First-principles data

According to r2SCAN+D3(BJ), a two-dimensional crystal of SiSe<sub>2</sub> (silicon diselenide) [P-4m2, tetragonal] (2 layers) has a CBM depth below vacuum of 3.65 eV. According to PET-OMAD-S (machine-learned potential), In substituting for Sn in Ti2NbSn [Fm-3m] (1 in 8) has an energy of substitution of 0.62 eV. At the r2SCAN+rVV10 level, a Cr dopant on a Sb site (Cr<sub>Sb</sub>) in Sb<sub>2</sub>SnTe<sub>4</sub> [R-3m, rhombohedral] (1 in 8) shows a cell parameter a of 4.301 Å, a c-axis length of 41.96 Å, an average distance from the dopant site to its 6 nearest neighbors of 2.840 Å and a change in cell volume per atom of -1.762 %. At the DFT (LDA) level, a neutral N vacancy in LaN2 [I4/mmm] (24-atom cell) shows a density of states N(E) averaged over approximately E<sub>F</sub> ± 0.4 eV of 0.540 states/eV per atom. According to PET-MAD-S 1.6 (machine-learned potential), a neutral In-on-Ag antisite (site 2 of 3) in AuAg5In2 [Pbam] (32-atom cell, from the pure elements) has an E<sub>form</sub> of 0.08 eV. According to hybrid DFT (HSE06), NNi<sub>2</sub>Ti<sub>6</sub> [C2/m, monoclinic] (remark: doubtful: it includes the strain energy of another functional's geometry) has an enthalpy of formation of -0.64 eV/atom. According to MACE-MPA-0 (machine-learned potential), a (100)-oriented surface of Ru<sub>5</sub>V<sub>3</sub> [Pbam, orthorhombic] (13.0 Å film) has an E<sub>surf</sub> of 2.83 J/m². At the DFT (r2SCAN) level, a (100)-oriented surface of tetragonal zirconium trialuminide (4.0 Å film) shows an E<sub>surf</sub> of 1.81 J/m². At the hybrid DFT (HSE06) level, Ta3NbRu4 [P4/mmm] shows an enthalpy of formation of -0.46 eV/atom. According to MACE-MPA-0 (machine-learned potential), a neutral Te vacancy (V<sub>Te</sub>) (8-fold site) in AlNi<sub>6</sub>Te<sub>2</sub> [Cm, monoclinic] (36-atom cell, from the pure elements) has an E<sub>form</sub> of 2.18 eV. At the rev-vdW-DF2 level, a two-dimensional crystal of Ga<sub>2</sub>Se<sub>5</sub> [C2/m, monoclinic] (1 layer) shows a calculated band-gap energy of 1.40 eV. According to DFT (r2SCAN), a (100)-oriented surface of GeO<sub>2</sub> (germania) [Pnma, orthorhombic] (9.7 Å film) has a CBM depth below vacuum of 4.08 eV. According to HISS, Hf<sub>2</sub>NbS<sub>8</sub>Zr [P3m1, trigonal] has a density of states N(E) averaged over approximately E<sub>F</sub> ± 0.4 eV of 0.157 states/eV per atom. At the DD-r2SCANH level, InSnO3 [P-31m] shows a median photon energy hν for optical transitions of 8.811 eV. At the DFT (r2SCAN) level, the (10-10) surface of MnNiSe2 [P-3m1] (12.6 Å film) shows a magnetic moment of 1.65 Bohr magnetons per atom. According to EAM (force field), a (010)-oriented surface of AgMo<sub>6</sub> [Fmmm, orthorhombic] (8.8 Å film) has an E<sub>surf</sub> of 1.91 J/m². According to hybrid DFT (HSE06), a (010)-oriented surface of Hf<sub>2</sub>MoN<sub>2</sub>Ti [Amm2, orthorhombic] (3.7 Å film) has a calculated band-gap energy of 0.00 eV. According to r2SCAN+SOC, a (010)-oriented surface of AuIn<sub>2</sub>Pd<sub>8</sub> [Immm, orthorhombic] (10.6 Å film) has an E<sub>surf</sub> of 1.47 J/m². According to DFT (PBEsol), a Pd dopant on a Ni site (Pd<sub>Ni</sub>) in Ni<sub>2</sub>Sc<sub>5</sub>Sn [Fmmm, orthorhombic] (1 in 8) has an energy of substitution of -0.74 eV. At the DFT (PBEsol) level, Co<sub>3</sub>Rh [Pm-3m, cubic] (remark: without LO-TO splitting) shows a highest phonon wavenumber at q = 0 (without LO–TO splitting) of 231 cm⁻¹. When Cu3Nb2O8 (P-1) is measured, the ordered moment is 0.89 μB (triclinic, polar helicoidal magnetic phase, powder, for Cu, 1.6 K). At the hybrid DFT (HSE06) level, Cu<sub>3</sub>Nb<sub>2</sub>O<sub>8</sub> [P-1, triclinic] (remark: not the ground state) shows a Voigt–Reuss–Hill shear modulus of 56.36 GPa, a Young's modulus (Voigt–Reuss–Hill average) of 144.9 GPa, a largest on-site spin moment of 0.760 Bohr magnetons, an isotropic Poisson ratio (VRH) of 0.286, a longitudinal wave velocity of the polycrystalline aggregate of 5.821 km/s and a polycrystalline transverse sound velocity of 3.189 km/s. At the WC level, In substituting for Si in Lu2Si2O7 [C2/m] (1 in 8) shows a net spin magnetisation per cell of 0.983 Bohr magnetons and a largest on-site spin moment of 0.592 Bohr magnetons. According to DFT (LDA), a (010) surface slab of Ga<sub>3</sub>PtRu<sub>2</sub> (about 13 Å thick ({110} on the underlying cubic axes), with Cu for the outermost Ru) (remark: doubtful) has a density of states N(E) averaged over approximately E<sub>F</sub> ± 0.2 eV of 0.437 states/eV per atom. According to DFT (r2SCAN), a (010)-oriented surface of Ga<sub>5</sub>NiPdSr [Imm2, orthorhombic] (10.7 Å film) has a work function of 3.95 eV.